First-principles data

| Formula | Space group | System | Functional | Remark | Result | measured |
|---|---|---|---|---|---|---|
| triclinic TeSe5 | P1, No. 1 | neutral selenium vacancy defect (site 1 of 5), calculated in a cell of 30 atoms | DFT-PBEsol | - | mean outward shift of the defect site's first shell of neighbours 0.046 Å; largest shift of a host atom 0.413 Å | - |
| AgCu2Sn | P-6m2 | - | DFT (LDA) | without LO-TO splitting | top optical phonon 278 cm⁻¹ | - |
| Nb2Se3 | P21/m | (010) surface, 6.9 Å film | DFT-PBE | - | mean distance to the nearest neighbour 2.498 Å; distance between the film's outermost nuclei 6.230 Å; shortest distance between two atoms 2.417 Å | - |
| alpha-GeS | - | 2D form, thickness of 3 layers | LDA+SOC | - | electron affinity 3.85 eV | GeS (Pnma): electron affinity = 4.11 eV (photoemission ionisation energy minus band gap) |
| orthorhombic In3AlAsP2Sb | Ima2, No. 46 | - | DFT (r2SCAN) | - | mean electron mass 0.07 electron masses | - |
| (1 0 0)-oriented orthorhombic Li2VAlO4 surface | Pmmn, No. 59 | film thickness 6.1 Å | DFT-PBEsol | - | electron affinity 2.41 eV | - |
| hexagonal PtCuSn2 | P-6m2, No. 187 | neutral tin vacancy defect (next to 6 Pt), 32 atoms per supercell, pure elements as reference | DFT-PBEsol | - | defect formation energy 2.89 eV | - |
| tetragonal GeSi5N8 | I-4, No. 82 | neutral nitrogen vacancy defect (next to 3 Si), calculated in a cell of 28 atoms | hybrid DFT (HSE06) | doubtful | net spin moment of the cell 0.250 μB; largest spin moment on one atom 0.043 μB | - |
| Ti2CN | P4/mmm | (110) surface, 10.7 Å film | PW91 | - | calculated band gap 0.00 eV | - |
| (1 1 0)-oriented tetragonal Mg3ZnS4 surface | P4/mmm, No. 123 | film thickness 12.7 Å | HSE06@PBE | - | calculated smallest direct gap 2.670 eV | - |
| monoclinic BiSbSeTe2 | Pm, No. 6 | - | HSE06@PBE | - | calculated band gap 0.46 eV | - |
| rock-salt ScBi | Fm-3m | (001) surface, 5.9 Å film | BLYP | doubtful | density of states within about 0.2 eV of the Fermi level 0.141 states/eV per atom | - |
| (0 1 0)-oriented monoclinic CuF2 surface | - | film thickness 4.6 Å | DFT-PBEsol | doubtful | density of states within about 0.2 eV of the Fermi level 1.050 states/eV per atom | - |
| (11-20)-oriented trigonal CdZnSeTe surface | P3m1, No. 156 | film thickness 8.7 Å | DFT-PBE | - | electron affinity 3.98 eV | - |
| monoclinic Ca2Mg4As3N | Cm, No. 8 | - | DFT-PBE | doubtful | static permittivity 18.1 | - |
| tetragonal Ta2Si | I4/mcm, No. 140 | arsenic-for-silicon substitution, x_As = 12.5% | DFT-PBEsol | - | density of states within about 0.4 eV of the Fermi level 0.600 states/eV per atom | - |
| orthorhombic In5GaAs6 | Amm2, No. 38 | - | DFT (r2SCAN) | - | density of states within about 0.4 eV of the Fermi level 0.283 states/eV per atom | - |
| tetragonal Cu4TiP2As2 | P4/mmm, No. 123 | - | optB88-vdW | - | density of states within about 0.4 eV of the Fermi level 0.533 states/eV per atom | - |
| YZnSiN3 | Cc | - | DFT (r2SCAN) | - | volume 12.4 Å³ per atom | - |
| monoclinic Na2Mg2SbP | Cm, No. 8 | - | LAK | - | hole mass (harmonic mean over directions) 0.425 m_e | - |
| monoclinic YCI | C2/m, No. 12 | 2D form, 1 monolayer | DFT (LDA) | - | density of states within about 0.2 eV of the Fermi level 0.278 states/eV per atom | - |
| Pb3CdS4 | R-3m | (11-20) surface, 4.1 Å film | DFT-PBEsol | - | electron affinity 3.03 eV | - |
| Hf3S4 | C2/m | (001) surface, 16.9 Å film | PET-MAD-S 1.6 (machine-learned potential) | - | surface energy 0.56 J/m² | - |
| (1 1 0)-oriented monoclinic In2Ge2O7 surface | - | film thickness 5.3 Å | HSE06@PBE | - | calculated smallest direct gap 3.328 eV | bulk In2Ge2O7 (C2/m): band gap = 4.43 eV |
| HfTaC2 | P4/mmm | (110) surface, 4.5 Å film | PET-OMat-S (machine-learned potential) | - | surface energy 1.60 J/m² | - |
| (0 0 1)-oriented rock-salt NiO surface | - | film thickness 10.2 Å | rigid-ion Morse (force field) | not the ground state | surface energy 1.11 J/m² | - |
| tetragonal CaCo2P2 | I4/mmm, No. 139 | neutral calcium vacancy defect, calculated in a cell of 25 atoms | DFT-PBE | - | density of states within about 0.4 eV of the Fermi level 0.634 states/eV per atom; spin polarisation near the Fermi level 16.62 %; largest spin moment on one atom 0.523 μB | - |
| SnSb2Te4 | - | neutral Sn vacancy in a sheet, 28-atom cell, from the pure elements | optB88-vdW | doubtful: it includes the strain energy of another functional's geometry | defect formation energy 1.37 eV | - |
| (0 1 0)-oriented orthorhombic InGaN2 surface | Pmc21, No. 26 | film thickness 11.7 Å | DFT-PBEsol | - | ionization potential 5.16 eV | - |
| (11-20)-oriented rhombohedral CaCdF4 surface | R-3m, No. 166 | film thickness 5.7 Å | PBE+D4 | - | calculated band gap 3.63 eV | - |
| Ni3S2 | R32 | (0001) surface, 7.0 Å film | DFT-PBEsol | - | mean distance to the nearest neighbour 2.187 Å; distance between the film's outermost nuclei 5.940 Å; shortest distance between two atoms 2.151 Å | - |
| YScInN3 | P3m1 | Zr substituting for Y, 1 in 4 | DFT-PBE | - | lattice constant a 3.330 Å; lattice constant c 8.032 Å; mean distance from the doped site to its 6 nearest neighbours 2.294 Å; change in volume per atom -1.618 % | - |